Computed values

DFT (LDA) gives rock-salt yttrium nitride (+1.6% biaxial strain in the (001) plane, other dimensions held) an energy relative to the unstrained cell of 9.560 meV/atom and a mean in-plane stress, positive in tension of 6.581 GPa.
optB88-vdW predicts that Pd (Fm-3m) has a bulk modulus of 170 GPa. As measured, Pd (Fm-3m) has a bulk modulus of 180.8 GPa (300 K).
DFT (r2SCAN) gives Li4OS (P-43m) a calculated band gap of 3.26 eV.
GW (G₀W₀@PBE) predicts that zinc-blende gallium arsenide (F-43m, cubic) (+1% biaxial strain in the (110) plane) has a calculated band gap of 1.14 eV. Experiment gives unstrained GaAs (cubic, F-43m) a band gap of 1.35 eV.
DFT (PBEsol) predicts that β-silicon nitride (P6_3/m, hexagonal) (-2.25% biaxial strain in the (10-10) plane, other dimensions held) (remark: doubtful) has a mean electron mass of 0.66 m_e. Experimentally, Si3N4 (amorphous) has an electron mass of 0.5 m_e (film, approximate value).
DFT (PBEsol) predicts that lanthanum tantalate (P-4m2, tetragonal) has a volume of 12.3 Å³/atom. In the lab, LaTaO4 (Cmc21) shows a volume of 13.63 Å³/atom (diffraction).
DFT (LDA) gives RhCo (P-6m2) (+2% biaxial strain in the (0001) plane) a density of states within about 0.2 eV of the Fermi level of 1.146 states/eV per atom, a mean Fermi velocity of 3.429 10⁵ m/s, a spin polarisation near the Fermi level of -9.20 % and a largest spin moment on one atom of 1.879 μB.
DFT (PBEsol) predicts that Zr4SiC (Imma, orthorhombic) (+1.6% biaxial strain in the (001) plane) has a longest distance from Si to its first shell of neighbours of 2.568 Å and a strain normal to the (001) plane of -1.922 %.
DFT (PBE) gives NiPtTe2 (P-3m1, trigonal) (-1.5% uniaxial strain along [1-100]) a calculated band gap of 0.00 eV.
DFT (PBEsol) predicts that BaMnAu2 (P4/mmm) (+0.5% biaxial strain in the (110) plane) has a volume of 22.2 Å³/atom.
MACE-MPA-0 (machine-learned potential) predicts that PdCo2Ru2Si10 (R3m, rhombohedral) has an elastic constant C44 of 44.38 GPa, a Poisson's ratio (Hill average) of 0.431, a longitudinal speed of sound in a polycrystal of 5.981 km/s, a transverse speed of sound in a polycrystal of 2.080 km/s and an elastic Debye temperature of 288.9 K.
rev-vdW-DF2 predicts that Sn2OF2 (C2/m, monoclinic) (-2.25% uniaxial strain along [001]) has a longest distance from O to its first shell of neighbours of 2.124 Å and a mean transverse strain of 0.930 %.
DFT (PBEsol) gives PtPdSe4 (P21/c) (+1.6% uniaxial strain along [001]) a volume of 21.3 Å³/atom.
DFT (PBEsol) gives In3As2Sb (P3m1) a lattice constant a of 4.411 Å, a lattice constant c of 10.81 Å, a density of 5.617 g/cm³, a mean distance to the nearest neighbour of 2.664 Å, a shortest distance from Sb to its first shell of neighbours of 2.763 Å and a longest distance from Sb to its first shell of neighbours of 2.820 Å.
PET-OMat-S (machine-learned potential) gives Al2InN2As (Imm2, orthorhombic) a volume of 15.5 Å³/atom.
MACE-MPA-0 (machine-learned potential) predicts that Ga3InAl2N3As3 (P31m, trigonal) has a bulk modulus of 79 GPa.
hybrid DFT (HSE06) gives α-quartz SiO2 (P3221) (+3% biaxial strain in the (0001) plane) a calculated smallest direct gap of 7.583 eV. Experiment gives unstrained SiO2 (P42/mnm) an optical gap of 8.75 eV (single crystal, 290 K, optical absorption threshold).
GW (G₀W₀@PBE) gives SnHfO4 (Cmmm, orthorhombic) (-1.2% uniaxial strain along [001]) a calculated smallest direct gap of 4.070 eV.
PET-OMAD-S (machine-learned potential) gives AgLiS (Cmcm) (-1% biaxial strain in the (010) plane) a volume of 17.6 Å³/atom.
DFT (r2SCAN) gives MoSTe (R3m, rhombohedral) a calculated smallest direct gap of 1.427 eV.
PET-OMAD-S (machine-learned potential) gives layered hexagonal AlN (P63/mmc) (at 10 GPa) a lowest optical phonon at the zone centre (negative if imaginary) of 339.1 cm⁻¹.
rVV10 gives SnCdSe2 (P-6m2, hexagonal) a volume of 34.6 Å³/atom.
HSE06@PBE gives MgLi2Si2O6 (R-3, rhombohedral) (at 12 GPa) a calculated band gap of 8.64 eV.
PBE+D3(BJ) gives MoVS2Se2 (P-6m2) a density of states within about 0.2 eV of the Fermi level of 0.246 states/eV per atom, a spin polarisation near the Fermi level of -6.26 % and a largest spin moment on one atom of 0.778 μB.